Calculated properties

## huntite-type praseodymium aluminium borate
DFT-r2SCAN results
remark: 4f moments left out
net magnetic moment μ: 0.00 μB per atom

## Ag2MnV2O7 in P-421m
HSE06, on the structure from r²SCAN+U, of the electrons alone, at long wavelengths results
optical birefringence: 0.115
RI: 1.910

## Zn₂ZrO₄ in C2/m, no. 12
DFT-HSE06 results
calculated band gap: 4.70 eV

## Sn₂Sb₂Te₄S in P3̄m1, no. 164
r²SCAN+rVV10 results
atomic volume: 30.6 Å³ per atom

## ullmannite-type IrSbS
r²SCAN+rVV10 results
modulus of rigidity: 99 GPa
E-modulus: 246 GPa

## Y5Sb3 in P63/mcm
DFT-r2SCAN results
principal plasma energy ratio ħω_p,mid/ħω_p,max: 0.65
solar absorption efficiency of a flat surface: 56 %
T_vis (daylight, 10 nm thick film): 41 %
localised surface plasmon Q factor (−ε_1/ε_2) for 633 nm light: 0.00
spectral reflectance at 633 nm: 40 %
reflectance difference between polarizations at 633 nm: 3 points

## HfTe₄ in P4/mcc, no. 124
rev-vdW-DF2 results
heat of formation: -0.49 eV per atom

## Al₂SiTe in I4̄2d, no. 122, temperature: 600, carriers: electrons, doping: 19
AMSET, without screening, in r²SCAN with spin-orbit coupling results
electron mobility at 600 K (AMSET): 72 cm2/V·s
AMSET-predicted Seebeck coefficient α at 600 K for 10¹⁹ cm⁻³ electron doping: -386 μV K⁻¹
AMSET power factor at 600 K and optimal electron doping: 28.6 μW/(cm K²)

## Ga4SnSb2Se in I-4, (121) surface
r²SCAN+rVV10 results
surface formation energy: 0.68 J/m²

## Li₅Ni₂O₂F₅ in I4/mmm, no. 139
r²SCAN+U results
net magnetic moment μ: 0.00 μB per atom

## Zr₄AlGe₇ in I4̄m2, no. 119
DFT-r2SCAN results
ρ(300 K) for 8 nm × 8 nm wire (r2SCAN, SOC-corrected where applicable): 49.9 μΩ-cm
τ_Drude (300 K, r2SCAN, SOC-corrected where applicable): 23.7 fs
phonon contribution to the resistivity at 77 K from Ziman's formula with the r2SCAN functional and any spin-orbit coupling (SOC) correction: 3.66 μΩ-cm
r2SCAN plasma frequency: 2.70 eV
phonon-limited TCR at 300 K (r2SCAN, including any SOC correction): 0.374 % per K
maximum-to-minimum directional resistivity ratio from r2SCAN with any spin-orbit coupling correction: 2.71

## CsLaZnTe₃ in Cmcm, no. 63
r²SCAN+rVV10 results
atomic volume: 38.3 Å³ per atom
experiment: volume = 37.97 Å³/atom (153 K, diffraction)

## Ba2CuO2I in P21/m
Meep, on r²SCAN with the gap of HSE06 results
wire-grid PER at 193 nm: 14.1 dB
wire-grid transmittance T at λ = 193 nm: 46 %

## Ga₂Si₂O₇ in P2₁/c, no. 14
DFT-r2SCAN results
heat of formation: -2.55 eV per atom

## rhombohedral bismuth iron oxide
r²SCAN+U results
highest longitudinal piezoelectric charge constant: 86.3 pC/N
maximum longitudinal piezoelectric stress coefficient: 4.97 C m⁻²
largest thin-film transverse piezoelectric coefficient e31,f: 5.82 C m⁻²
hydrostatic piezoelectric strain constant: 27.9 pC/N
lowest eigenvalue of the piezoelectric strain tensor d_3jk (field along polar axis 3): 5.4 pC/N
highest piezoelectric charge constant in shear: 166.8 pC/N

## CaMg₄Zn in Pmma, no. 51
DFT-r2SCAN results
bulk modulus B_0: 37 GPa

## BaCu₂Al₃ in P6/mmm, no. 191
DFT-r2SCAN results
intrinsic resistivity at 300 K: 17.1 μΩ-cm

## PbSi₃ in P4̄m2, no. 115, (111) facet
DFT-r2SCAN results
vacuum work function: 3.89 eV

## NbMnPd₆ in P4/mmm, no. 123
DFT-r2SCAN results
mean linear thermal expansion coefficient at 300 K within the full quasi-harmonic approximation (r2SCAN): 12.5 ×10⁻⁶ K⁻¹
absolute ratio of negative- to positive-Grüneisen mode contributions to thermal expansion at 300 K, calculated with r²SCAN: 0.00 %

## magnesium indate in Imma, no. 74
DFT-r2SCAN results
phonon thermal conductivity κ_ph in the direction where it is highest, from the Boltzmann equation with r2SCAN at 300 K: 21.57 W/mK

## ZnInAsTe in R3m, no. 160
DFT-HSE06 results
calculated band gap: 0.91 eV

## Sr₂PrSbO₆ in Fm3̄m, no. 225
r²SCAN with the gap of HSE06, with independent particles results
film k at 193 nm: 0.15
real part of the film's complex refractive index at 193 nm: 2.57

## Li₅VSi₂O₈ in P2₁, no. 4
r²SCAN+U results
remark: the magnetic order is undecided
largest local moment: 1.46 μ_B
μ_0M: 0.14 T
energy advantage of parallel spin alignment over the best alternative arrangement: 0.0 meV per magnetic atom

## Sc₄Bi₃Se in Cmmm, no. 65
DFT-r2SCAN results
photon-energy span of the hyperbolic band: 0.00 eV
C*_ab: 2
CIELAB L*: 71
a* value: 0.00
CIELAB yellow-blue coordinate b*: -2
smallest eigenvalue of the plasma frequency tensor: 3.11 eV